Simulation summary

Formula & Symmetry & Case & observed & Theory & Remark & Result \\
\hline
ZrPdNi$_2$Si$_4$ & Pm & - & - & LDA & doubtful: it includes the strain energy of another functional's geometry & formation energy -0.6 eV/atom \\
GeSiO4 & Cmmm & -1.6% uniaxial strain along [100] & - & PBE+D3 & - & volume 9 Å³/atom \\
HfZrVTe$_6$ & P3m1 & +4.5% uniaxial strain along [1-100], other dimensions held & - & PBE+D3(BJ) & - & density of states within about 0.2 eV of the Fermi level 0.492 states/eV per atom; spin polarisation near the Fermi level 42.36 %; largest spin moment on one atom 1.439 μB; uniaxial stress, positive in tension 2.923 GPa \\
Pb2ZnSTe2 & P3m1 & - & - & PBE & - & volume 36 Å³/atom \\
Al$_3$PAs$_2$ & Imm2 & +2% uniaxial strain along [100] & - & GFN1-xTB (tight binding) & - & volume 22 Å³/atom \\
KLaTi$_2$O$_6$ & I$\bar{4}$2m & - & - & PBEsol+U & - & volume 12 Å³/atom \\
Pb$_2$ZrTiO$_6$ & R3m & +1% biaxial strain in the (0001) plane & - & LDA & - & hole mass (harmonic mean over directions) 0.633 m_e \\
GaScO$_3$ & R$\bar{3}$c & - & - & PBEsol & - & formation energy -2.7 eV/atom \\
antiperovskite Fe$_3$GaN & Pm$\bar{3}$m & - & - & r2SCAN & - & lowest optical phonon at the zone centre (negative if imaginary) 157.5 cm⁻¹ \\
HfZrS$_4$ & - & two-dimensional (2D) nanosheet, +1.2% uniaxial strain along a shortest lattice vector & - & PBE & - & transverse strain in the plane -0.228 % \\
Co$_3$AlF$_{12}$ & Im$\bar{3}$m & - & - & PBE+U & - & volume 14 Å³/atom \\
WMo & Ama2 & +3.6% biaxial strain in the (010) plane & - & PET-OMAD-S (machine-learned potential) & - & volume 16 Å³/atom \\
In2AlP3 & I-4m2 & - & - & PET-OMat-S (machine-learned potential) & - & shear modulus (Hill average) 36.14 GPa; Young's modulus (Hill average) 91.69 GPa; elastic constant C11 122.3 GPa; elastic constant C12 27.20 GPa; elastic constant C13 49.93 GPa; elastic constant C33 95.90 GPa \\
ZrSiO$_4$ & F$\bar{4}$3m & - & ZrSiO4 (zircon, tetragonal, I41/amd): highest zone-centre phonon = 1008 cm⁻¹ (Raman spectroscopy) & PBE & without LO-TO splitting & highest zone-center phonon frequency 1034 cm-1 \\
TaSiC2 & R3m & on the lattice of TiSiC2 & - & PBEsol & - & mean distance to the nearest neighbour 1.924 Å; mean distance from the Ta site to its 4 nearest neighbours 2.038 Å \\
IrCu$_2$ & P$\bar{3}$m1 & -4.5% biaxial strain in the (0001) plane & - & SCAN & doubtful & mean Fermi velocity 5.524 10⁵ m/s \\